First-principles data

compound & space group & system & functional & remark & result & lab value \\
\hline
orthorhombic Ni6Pd2Sn3Sb (nickel palladium tin antimonide) & Pmm2, No. 25 & [001] axis strained uniaxially by +1% & DFT-PBEsol & - & V/N 15.9 A^3/atom & - \\
tetragonal intermetallic Cr2Mn3Al & P4/mmm, No. 123 & at 7.5 gigapascals & DFT-r2SCAN & - & density of states within about 0.2 eV of the Fermi energy 0.503 states/eV per atom & - \\
CO2-III & Cmce, No. 64 & - & HSE06+D3 & doubtful: two programs disagree under rVV10 & V/N 15.2 A^3/atom & CO2 (Pa-3): volume 14.82 Å³/atom (150 K, diffraction) \\
rhombohedral TiNi2Si3 (titanium nickel silicide) & R3m, No. 160 & - & PET-OMat-S (machine-learned potential) & - & arithmetic mean of the Voigt and Reuss shear moduli 69.39 GPa; E_VRH 180.1 GPa; C11 253.2 GPa; C12 102.6 GPa; C13 93.88 GPa; C33 248.5 GPa & - \\
tetragonal Hf2RuPt3Si4 (hafnium ruthenium platinum silicide) & P-4m2, No. 115 & at 15 gigapascals & DFT-r2SCAN & - & unit cell dimension a 3.791 angstrom; c-axis lattice parameter 10.33 angstrom; calculated density 12.93 g/cm^3; average nearest-neighbour interatomic distance 2.432 angstrom; Hf-site bond length averaged over the 12 nearest neighbours 2.941 angstrom & - \\
orthorhombic Ga5Al3P8 (gallium aluminum phosphide) & Amm2, No. 38 & - & PET-OMAD-S (machine-learned potential) & - & frequency of the lowest Γ-point optical mode (negative values denote imaginary frequencies) 78.12 cm^-1 & - \\
rhombohedral Pd6BiAs (palladium bismuth arsenide) & R-3m, No. 166 & [0001] axis strained uniaxially by -0.75% & MACE-MPA-0 (machine-learned potential) & - & ΔE vs. the undeformed cell 0.456 meV/atom; uniaxial stress (+ tensile, − compressive) -1.177 GPa & - \\
MgCd3Zn2O6 & Cm & - & DFT-HSE06 & - & V/N 14.0 A^3/atom & - \\